Simulation summary

formula & symmetry & system & expt. & method & remark & result \\
\hline
GaIn3As4 & P2/m & at 1.5 GPa & - & PET-OMAD-S (machine-learned potential) & - & lowest optical phonon at the zone centre (negative if imaginary) 10.99 cm⁻¹ \\
Y$_2$O$_2$BrI & No. 99 & - & - & HSE06+D3 & - & volume 22.4 Å³ per atom \\
Ag$_2$Al$_3$ & No. 164 & - & - & DFT (PBEsol) & - & density of states within about 0.2 eV of the Fermi level 0.312 states/eV per atom \\
CdSnO$_2$ & No. 122 & using the CdZnO$_2$ cell parameters & - & DFT (PBEsol) & - & computed band gap 0.00 eV \\
ErTlSe$_2$ & No. 166 & - & - & HSE06 hybrid DFT & - & net moment 0.75 μB per atom \\
Sc$_2$TiNbO$_7$ & No. 8 & - & - & HSE06 hybrid DFT & - & energy of formation -3.23 eV per atom \\
ScBiS3 & R3c & -0.8% uniaxial strain along [1-100] & - & HSE06 hybrid DFT & without LO-TO splitting & top optical phonon 344 cm⁻¹ \\
Ge5C & P-6m2 & - & - & GFN1-xTB (tight binding) & - & volume 20.5 Å³ per atom \\
TiNiCuAl & No. 216 & +0.5% (001) biaxial strain & - & r2SCAN meta-GGA & - & volume 12.9 Å³ per atom \\
CaSiN$_2$ & No. 122 & under an applied pressure of 15 GPa & CaSiN2 (Pbca) at ambient pressure: volume = 12.11 Å³/atom (150 K, diffraction) & PET-OMat-S+D3(BJ) (machine-learned potential) & - & volume 10.8 Å³ per atom \\
Cu$_3$SbS$_4$ & No. 215 & +2.4% axial strain along [111] at fixed cross-section & Cu3SbS4 (I-42m): highest zone-centre phonon = 344 cm⁻¹ (film, Raman) & DFT (PBEsol) & without LO-TO splitting & top optical phonon 300 cm⁻¹ \\
Na$_4$AuIBrCl & No. 10 & - & - & DFT (PBEsol) & - & shear modulus (Hill average) 10.78 GPa; Young's modulus (Hill average) 27.52 GPa; highest zone-centre vibration of the computed cell 195.6 cm⁻¹; energy of mixing from Na4AuBr2Cl and Na4AuI2Cl in the P2/m structure -2.818 meV/atom; Poisson's ratio (Hill average) 0.277; longitudinal speed of sound in a polycrystal 2.906 km/s \\